DFT results

formula; space group; system; measured; functional; remark; net magnetization [μB per atom]
CoPdNi2; R3m; -1.2% biaxial strain in the (0001) plane; -; DFT-PBEsol; -; 0.86
Fe3Ni3Zn2C2; Fmmm; -; -; DFT-PBEsol; -; 0.31
tetragonal GdY5Ag4Al2; I4/mmm, no. 139; -; -; DFT-PBEsol; -; 0.60
cubic Ba2HfMnO6; Fm-3m, no. 225; -; -; PBEsol+U; not the ground state; 0.30
tetragonal HfPtNi2; P4/mmm, no. 123; on the lattice of HfPtPd2; -; DFT-PBEsol; -; 0.00
CoNi5; P4/mmm; -; -; BLYP+SOC; -; 0.77
orthorhombic copper metasilicate; Pmma, no. 51; +1.5% uniaxial strain along [010]; -; rMS-RPBEl; not the ground state; 0.20
cubic MgHfFe4; F-43m, no. 216; -; -; DFT (LDA); -; 0.94
Ce2FeCo3P4; C222; -; -; DFT-PBEsol; -; 0.18
K2YCoO4; Pm; -; -; DFT-HSE06; -; 0.00
rhombohedral MnCo2Al4; R-3m, no. 166; -; -; DFT-HSE06; not the ground state; 0.50
L21 NbCo2Al; -; +3% shear strain between [001] and [110]; unstrained NbCo2Al (Fm-3m): saturation moment per atom = 0.338 μB (at 4.2 or 5 K); DFT-r2SCAN; -; 0.50
tetragonal rubidium tetrachloromanganate(II); I4/mmm, no. 139; -; -; r²SCAN+rVV10; -; 0.00
MnZn3Te4; P-42m; +1.6% biaxial strain in the (110) plane, other dimensions held; -; r²SCAN+rVV10; -; 0.00
cubic CoV; Pm-3m, no. 221; -; -; vdW-DF2; -; 0.95
cubic CeAu2Al; Fm-3m, no. 225; -; -; DFT (LDA); -; 0.00
trigonal BaFeSeO6; P312, no. 149; -; -; PBEsol+U; -; 0.22
trigonal MoVS3Se; P3m1, no. 156; -; -; HSEsol; -; 0.17
hexagonal TiWS2Te2; P-6m2, no. 187; +2% uniaxial strain along [11-20], other dimensions held; -; DFT-r2SCAN; doubtful: the cells may be in different spin or electronic states, so their differences needn't come from the stated change; 0.00
monoclinic wolframite-type CuWO4; P2/c; +3% biaxial strain in the (010) plane; -; OFR2; not the ground state; 0.17
orthorhombic Fe3PdB2; Fmm2, no. 42; -; -; DFT-r2SCAN; -; 1.26
monoclinic vanadium monosulfide; Cm, no. 8; on the lattice of NbS; -; DFT-HSE06; -; 1.00
tetragonal MnRh2Al3; P4/mmm, no. 123; +1.5% biaxial strain in the (001) plane, other dimensions held; -; DFT (LDA); -; 0.24
tetragonal Ni3Pd; I4/mmm, no. 139; on the lattice of Pt3Pd; unstrained Ni0.75Pd0.25 (alloy, Fm-3m): saturation moment per atom = 0.59 μB; DFT (LDA); -; 0.62